Computed values

PBE predicts that NaAgCl2 (space group No. 156) has a calculated energy gap of 1.97 eV.
PBE predicts that C15 ZrFe2 (uniaxial strain ∥ [110]: -1.5%) has a DOS within ~0.2 eV of EF of 0.704 states/eV per atom, a DOS spin polarization near EF of -13.82 % and a maximum site-projected spin moment of 1.898 μB. In the lab, ZrFe2 (Fd-3m) shows an ordered moment of 2.11 μB (for Fe, leaving out a diffuse negative magnetisation, at 4.2 K, by polarised neutron diffraction, on a single crystal).
PET-OMat-S (machine-learned potential) predicts that HfTi6N7 (space group I4/mmm) (+2% biaxial strain in the (001) plane) has a strain energy of 13.80 meV/atom and an average in-plane stress (tensile positive) of 10.55 GPa.
LDA gives Nb2W2SSe7 (space group No. 6) ((001) biaxial strain, ε = +2%) a DOS within ~0.4 eV of EF of 0.451 states/eV per atom.
HSE06@PBE gives Mg3ZnO4 (space group No. 65) ((001)-plane biaxial strain: -3%, cell clamped out of plane) a calculated energy gap of 5.79 eV.
PBEsol gives Al (space group Fm-3m) an incompressibility of 83 GPa. When Al (Fm-3m) is measured, the bulk modulus is 70 GPa.
PBE0@PBE predicts that rock-salt CdS (space group No. 225) has a calculated smallest valence-to-conduction band gap at the same k-point of 3.151 eV. In the lab, CdS (hexagonal, P63mc) shows a band gap of 2.42 eV.
rigid-ion Morse (force field) gives MgZn5O6 (space group No. 156) ((0001) biaxial strain, ε = +2%) a strain energy of 4.467 meV/atom and an average in-plane stress (tensile positive) of 2.813 GPa.
LDA predicts that Sr2MoCrO6 (space group No. 123) ((001) biaxial strain, ε = +1%) (remark: not the ground state) has a cell parameter a of 3.908 Å, a lattice parameter c of 7.585 Å, a density of 6.010 g/cm^3, an average nearest-neighbor distance of 2.059 Å, a shortest Mo–neighbor distance in the first coordination shell of 1.913 Å and a longest Mo bond length in the first coordination shell of 1.954 Å.
SevenNet-0 (machine-learned potential) gives monoclinic ZrO2 (space group No. 14) (uniaxial strain ∥ [001]: -2%) a strain energy of 2.441 meV/atom and an axial stress under uniaxial loading (tensile positive) of -3.138 GPa.
LDA gives Sr2BiTaO6 (space group No. 25) (at the lattice parameters of Ca2BiTaO6) a calculated energy gap of 1.58 eV.
HSE06@PBE gives LaYAl2O6 (space group No. 121) a calculated energy gap of 5.42 eV.